Simulation summary

Q: What does HSE06 give for NbAgCo4 in F-43m (on the lattice of NbAgCu4)?
A: The calculated VBM–CBM gap is 0.00 eV.

Task: estimate the r2SCAN result for In3GaP2Sb2 in No. 5 (+3% biaxial strain in (100), no Poisson relaxation) (remark: doubtful: the gap is so narrow that the bands may be crossed or inverted).
Answer: calculated Eg^dir 0.091 eV

Q: What does HLE16 give for Y2Sc2GaN5 in No. 71 (remark: doubtful)?
A: The me* is 0.42 m₀.

Q: What does HSE06 give for Cu3In in No. 139?
A: The ΔEf is -0.04 eV/atom.

Q: What does revPBE0+SOC give for Li2Ga2SeTe3 in No. 5?
A: The volume per atom is 28.9 A^3/atom.

Q: What does PBEsol give for In2Ga2AlAs5 in I-4m2 (-0.8% biaxial strain in the (001) plane)?
A: The volume per atom is 24.6 A^3/atom.

Q: What does PBEsol give for Cd2Hg5Te7 in No. 160?
A: The ΔEf is -0.21 eV/atom.

Task: estimate the r2SCAN result for Si5C3 in No. 160 (uniaxial [0001] strain of +2%, laterally clamped).
Answer: frequency of the lowest Γ-point optical mode (negative values denote imaginary frequencies) 110.7 cm-1

Q: What does PET-MAD-S 1.6 (machine-learned potential) give for ZrV4Mo in No. 216?
A: The ΔEf is 0.03 eV/atom.

Q: What does LDA give for HfZrMoCu in No. 216 (using the HfZrMoIr cell parameters)?
A: The calculated VBM–CBM gap is 0.00 eV.

Task: estimate the LDA result for CuSi in No. 71.
Answer: DOS near EF (about ±0.2 eV) 0.258 states/eV per atom and average Fermi velocity 8.531 10⁵ m/s

Q: What does PBEsol give for Ca3MgAg2 in No. 123?
A: The volume per atom is 26.1 A^3/atom.

Task: estimate the r2SCAN result for Zn2CdS2Se in No. 36.
Answer: static relative permittivity 9.2

Q: What does PBEsol give for SrCa2Zn2Ga2 in No. 166 (remark: without LO-TO splitting)?
A: The highest phonon wavenumber at q = 0 (without LO–TO splitting) is 193 cm-1.

Task: estimate the PET-OMAD-S+D3(BJ) (machine-learned potential) result for Ag4TiTe4 in No. 121 (under biaxial strain of -4.5% in the (110) plane).
Answer: strain-induced change in total energy 27.44 meV atom⁻¹ and ⟨σ∥⟩ (tension positive) -3.887 GPa

Task: estimate the HSE06 result for Cr6S in No. 162.
Answer: calculated VBM–CBM gap 0.00 eV

Task: estimate the PBEsol result for Sr3Sc2Au2O5Se2 in I4/mmm (remark: without LO-TO splitting).
Answer: highest phonon wavenumber at q = 0 (without LO–TO splitting) 741 cm-1

Task: estimate the PBEsol+DMFT result for BaNiSn3 in No. 107 (under biaxial strain of +1% in the (001) plane).
Answer: maximum long-time d-shell magnetic moment in the paramagnetic phase 0.049 μB, max. instantaneous d moment 0.944 μB and mass enhancement m*/m 1.101

Task: estimate the AM05 result for ZrRu2Si in No. 225 (at 3 GPa).
Answer: volume per atom 14.3 A^3/atom

Task: estimate the MACE-MPA-0+D3(BJ) (machine-learned potential) result for BeZn3Te4 in No. 160 (remark: without LO-TO splitting).
Answer: highest phonon wavenumber at q = 0 (without LO–TO splitting) 486 cm-1

Q: What does r2SCAN give for TiS in No. 187 (+2.25% shear deformation between [1-100] and [0001]) (remark: without LO-TO splitting)?
A: The highest phonon wavenumber at q = 0 (without LO–TO splitting) is 384 cm-1.

Task: estimate the r2SCAN result for Sn2GeSi9 in No. 156 (uniaxial [0001] strain of +2.4%) (remark: without LO-TO splitting).
Answer: highest phonon wavenumber at q = 0 (without LO–TO splitting) 469 cm-1

As measured, unstrained LaNi2P2 (I4/mmm) has a band gap of 0 eV (metallic, no gap).
Q: What does PBEsol give for LaNi2P2 in No. 139 (under biaxial strain of +2% in the (001) plane)?
A: The calculated VBM–CBM gap is 0.00 eV.

Q: What does r2SCAN give for Cd2MgS2Te in No. 44?
A: The ΔEf is -0.93 eV/atom.